{"compound": "Mg3N7Zr4 (0001)", "space_group": "R3m, no. 160", "method": "r2SCAN meta-GGA", "H adsorption energy (r2SCAN) [eV]": -0.71}
{"compound": "CaCu5-type Cu5Y", "space_group": "P6/mmm, no. 191", "method": "r2SCAN meta-GGA", "volume [Å^3/atom]": 14.5, "expt.": "volume 14.76 Å³/atom (diffraction)"}
{"compound": "ThAl2", "space_group": "P6/mmm", "method": "r2SCAN meta-GGA", "mean energy for a set of vacant lattice sites [eV]": 2.35}
{"compound": "tetragonal cesium azide (112)", "space_group": "I4/mcm, no. 140", "method": "r²SCAN+rVV10", "E_vac − E_VBM [eV]": 4.61}
{"compound": "S4Se3Ta17", "space_group": "P4/nmm, no. 129", "method": "r²SCAN+rVV10", "magnetic moment per atom [μB per atom]": 0.00}
{"compound": "GaGeNb", "space_group": "Cmcm, no. 63", "method": "r2SCAN meta-GGA", "bulk modulus [GPa]": 145}
{"compound": "CsO12Pb5Sc", "space_group": "C2/m, no. 12", "method": "r²SCAN+rVV10", "bulk modulus [GPa]": 83}
{"compound": "N3SrZr2 (0001)", "space_group": "P-3m1, no. 164", "method": "r2SCAN meta-GGA", "γ_surf [J m-2]": 1.22}
{"compound": "AsBe4GdHg15Se19", "space_group": "P1, no. 1", "method": "r²SCAN+rVV10", "remark": "the magnetic order is undecided", "maximum atomic magnetic moment μ_max [Bohr magnetons]": 6.99, "μ_0M [T]": 0.08, "energy gain of the FM state over the most stable alternative spin configuration [meV per magnetic atom]": -3}
{"compound": "BaBi2Mg2", "space_group": "I4/mmm, no. 139", "method": "HSE06 hybrid DFT", "calculated minimum direct band gap [eV]": 0.85, "calculated band gap in the presence of spin-orbit coupling [eV]": 0.12}
{"compound": "BaCGe", "space_group": "Cmcm, no. 63", "method": "DFT-LDA", "G [GPa]": 34, "Young's modulus (Y) [GPa]": 86}
{"compound": "magnesium aluminum oxide (MgAl2O4)", "space_group": "I41/amd, no. 141", "system": "(001)-oriented surface", "method": "r2SCAN meta-GGA", "γ_surf [J m-2]": 1.67, "expt.": "MgAl2O4 (spinel, Fd-3m): mean surface energy 1.8 J/m² (surface enthalpy, average over faces, derived indirectly, oxide melt solution calorimetry)"}
{"compound": "ScSbO4", "space_group": "P2/c", "system": "(102) surface", "method": "r²SCAN+rVV10", "ionization potential (semilocal DFT) [eV]": 8.01, "electron affinity at the semilocal level [eV]": 5.08}
{"compound": "Ca4Ge3Ni", "space_group": "C2/m, no. 12", "method": "r2SCAN meta-GGA", "bulk modulus [GPa]": 47}
{"compound": "Na10S16SnW3", "space_group": "I-4, no. 82", "method": "r2SCAN meta-GGA", "magnetic moment per atom [μB per atom]": 0.00}
{"compound": "Sc4GaS5", "space_group": "R-3m", "method": "r2SCAN meta-GGA", "G [GPa]": 43, "Young's modulus (Y) [GPa]": 108}
{"compound": "Bi4In7S18Tl", "space_group": "Pm, no. 6", "method": "HSE06+D3", "calculated energy band gap [eV]": 2.14}
{"compound": "Al16Cu12NaO48Th2Tl (100)", "space_group": "F23, no. 196", "method": "r2SCAN meta-GGA", "γ_surf [J m-2]": 1.75}
{"compound": "stannous oxide (SnO)", "space_group": "Cmcm, no. 63", "method": "optB86b-vdW", "ΔE_f [eV/atom]": -1.35, "expt.": "SnO (P4/nmm): formation enthalpy -67.7 kcal/mol, or -1.47 eV/atom (291 K)"}
{"compound": "CoF12LiMg4", "space_group": "P21212, no. 18", "method": "r2SCAN meta-GGA", "bulk modulus [GPa]": 91}
{"compound": "tetragonal arsenic(V) oxide", "system": "H at an interstitial site", "method": "the study of a defect in DD-RSH-CAM (with r²SCAN+rVV10's lattice and size correction)", "DD-RSH-CAM formation energy of H_i⁺ at the VBM referenced to H2 gas [eV]": -3.75}
{"compound": "Co3SiZr2", "space_group": "R-3m, no. 166", "method": "r2SCAN meta-GGA", "volume [Å^3/atom]": 13.6}
{"compound": "GdO(OH)", "space_group": "P21/m", "method": "r2SCAN meta-GGA", "volume [Å^3/atom]": 11.6}
{"compound": "GeLa2Si3", "space_group": "Imm2, no. 44", "method": "r2SCAN meta-GGA", "crystallographic density D_x [g/cm3]": 5.38, "formation energy ΔE_cp relative to the most competing phases [meV atom⁻¹]": 15, "E_coh per atom [eV/atom]": 5.00, "N(E_F) [per eV per atom]": 0.47}
{"compound": "Fe5Sn7", "space_group": "I4mm", "method": "r2SCAN meta-GGA", "magnetic moment per atom [μB per atom]": 0.00}
{"compound": "As6CaLa4NaPt6", "space_group": "R-3, no. 148", "method": "r2SCAN meta-GGA", "ΔE_f [eV/atom]": -1.26}
{"compound": "SrPdSe", "space_group": "Cmcm", "method": "r2SCAN meta-GGA", "G [GPa]": 19, "Young's modulus (Y) [GPa]": 49}
{"compound": "Hf5N4Pb2", "space_group": "R-3m, no. 166", "method": "r2SCAN meta-GGA", "crystallographic density D_x [g/cm3]": 12.78, "formation energy ΔE_cp relative to the most competing phases [meV atom⁻¹]": 75, "E_coh per atom [eV/atom]": 6.50, "N(E_F) [per eV per atom]": 0.45}
{"compound": "As2GeO5", "space_group": "Pbcn, no. 60", "method": "r2SCAN meta-GGA", "magnetic moment per atom [μB per atom]": 0.00}
{"compound": "F5RbSi (001)", "space_group": "P21/c, no. 14", "method": "r²SCAN+rVV10", "γ_surf [J m-2]": 0.25}
{"compound": "Cu2Mo4O13", "space_group": "P-1", "system": "(010) surface", "method": "r2SCAN meta-GGA", "γ_surf [J m-2]": 0.20}
{"compound": "Y4TeS5", "space_group": "C2", "method": "r²SCAN+rVV10", "G [GPa]": 25, "Young's modulus (Y) [GPa]": 67}